First-principles data

[LDA] Pt2RuAl4 (space group R3m) (remark: doubtful: it includes the strain energy of another functional's geometry): E_form = -0.39 eV/atom
[PET-OMat-S (machine-learned potential)] Mg3La3IrPd2 (space group P-62m): average volume per atom = 23.8 A^3/atom
[revM06] BaMg2As2O8 (space group #148): calculated lowest direct band-gap energy E_dir = 7.845 eV
[PBEsol] AgBi2F8 (space group #12), P = 10 GPa: DOS near EF (about ±0.4 eV) = 0.497 states/eV per atom
[MACE-MPA-0 (machine-learned potential)] Re6CoNi (space group #187): C44 = 94.36 GPa, ν (Hill average) = 0.345, longitudinal wave speed cL in a polycrystal = 5.130 km s⁻¹, polycrystalline transverse sound velocity = 2.494 km s⁻¹, Debye temperature ΘD from the average sound velocity = 345.6 K
[BKS (force field)] moganite (SiO2) (space group C2/c), +1.5% shear strain between [010] and [001] (remark: doubtful: this method may have relaxed the cell to another structure than the given one): ΔE vs. the undeformed cell = 0.207 meV per atom, shear stress σs = 0.365 GPa
[LDA] NbRu4Ge3 (space group #139) (remark: doubtful: it includes the strain energy of another functional's geometry): E_form = -0.26 eV/atom
[LDA] Co3Ge2S2 (space group R-3m): net magnetization = 0.00 μB/atom
[r²SCAN] TiVO4 (space group #109), uniaxial [100] strain of +1%: lattice constant c = 5.842 Å, crystallographic density Dx = 4.410 g/cc, mean nearest-neighbour (NN) spacing = 1.856 Å, shortest V–X distance (X in the first shell) = 1.831 Å, distance from V to its farthest first-shell neighbor = 2.029 Å
[PBEsol] SrCuSeF (space group #129), +0.75% equibiaxial strain in (001) (remark: doubtful): hole effective mass (harmonic mean over directions) = 0.616 m_e
[r2SCAN+D3(BJ)] PtNb2S6 (space group C2/m): E_form = -1.05 eV/atom
[SCAN+rVV10] Mn2AgAl3 (space group P4/mmm), -4.5% uniaxial strain along [001], other dimensions held: DOS near EF (about ±0.2 eV) = 0.417 states/eV per atom, spin polarization near EF = -31.37 %, highest spin magnetic moment among all atomic sites = 2.427 μ_B
[PET-MAD-S 1.6+D3(BJ) (machine-learned potential)] MgGeO3 (space group #11), P = 1 GPa: average volume per atom = 11.7 A^3/atom; vs experiment: MgGeO3 (C2/c) at ambient pressure: volume = 10.88 Å³/atom (293 K, diffraction)
[LAK] ordered K0.2Na0.8Br (space group #71): electron band mass = 0.35 m_e
[PET-MAD-S 1.6 (machine-learned potential)] LaAgIn5 (space group P4/mmm), -2.25% biaxial strain in the (001) plane: average volume per atom = 25.2 A^3/atom
[optB88-vdW] Pt (space group #166), -2% equibiaxial strain in (0001): DOS near EF (about ±0.2 eV) = 1.567 states/eV per atom, avg. Fermi velocity vF = 4.206 10⁵ m/s